How well do first-principles methods describe C4H7LiO6 (P21/c)?

Volume
- calculated, r²SCAN+rVV10: 8.63 Å³/atom
- lab: 9.05 Å³/atom (100 K, diffraction)
- lab: 9.02 Å³/atom (25 K, diffraction)